Computed values

triclinic GeHg3O4 (space group P1), +1.5% biaxial strain in the (100) plane; rev-vdW-DF2; electron effective mass: 0.62 m_0
Zr3NiLiCuAl3 (space group P-62c), at 3 GPa; vdW-DF2; volume: 16.9 A^3/atom
tetragonal FeGe2Sc2Sn4 (space group I4/mmm); GGA-PBEsol; formation energy: -0.23 eV per atom
rhombohedral As4Ga4SZn (space group R3m); HSE06; lattice parameter a: 3.986 Å; lattice constant c: 48.72 Å; ρ: 5.024 g/cm^3; average nearest-neighbor distance: 2.413 Å
monoclinic C12H6Se6 (space group C2/c), at 6 GPa; PET-OMat-S+D3(BJ) (machine-learned potential); volume: 11.6 A^3/atom; vs observed: C12H6Se6 (C2/c) at ambient pressure: volume = 16.01 Å³/atom (295 K, diffraction)
tetragonal AgLa5Se8 (space group I-4); r²SCAN; volume: 26.6 A^3/atom
orthorhombic B2MoV (space group Amm2); r2SCAN+SOC; D(E) averaged from about 0.2 eV below to about 0.2 eV above EF: 0.436 states/eV per atom
orthorhombic ordered W0.6Mo0.4 (space group Fmmm), +1.5% uniaxial strain along [001], other dimensions held; r²SCAN; D(E) averaged from about 0.2 eV below to about 0.2 eV above EF: 0.480 states/eV per atom; σ (uniaxial, tension positive): 7.010 GPa
monoclinic tin(IV) selenide (SnSe2) (space group P2_1/c); SevenNet-0+D3(BJ) (machine-learned potential) (remark: doubtful: it relaxed to a cell whose proportions differ from the given one's by over 8%); volume: 29.3 A^3/atom; vs observed: SnSe2 (P-3m1): volume = 25.64 Å³/atom (diffraction)
monoclinic ordered GeSe0.25Te0.75 (space group Cm); r2SCAN-L (remark: doubtful); electron effective mass: 0.16 m_0
scheelite-type LuLF; r²SCAN; median optical transition energy E_med: 13.37 eV
monoclinic Mn2NbTe6 (space group C2/m), +1.6% biaxial strain in the (010) plane, other dimensions held; r2SCAN+rVV10; magnetic moment per atom: 0.56 μB per atom
tetragonal Cs2F4Ni (space group I4/mmm); LDA (remark: doubtful: it includes the strain energy of another functional's geometry); formation energy: -2.45 eV per atom
tetragonal IrMgSc2 (space group P4/mmm); r²SCAN; lattice parameter a: 3.139 Å; lattice constant c: 8.305 Å; ρ: 6.220 g/cm^3; average nearest-neighbor distance: 2.865 Å; distance from iridium to the closest atom in its first coordination shell: 2.774 Å; distance from Ir to its farthest first-shell neighbor: 2.774 Å
PdNi3B2 (space group Fmm2); LDA; calculated electronic band gap: 0.00 eV
delafossite copper(I) gallium oxide, +1.12% shear strain between [1-100] and [0001]; r²SCAN; electron effective mass: 0.48 m_0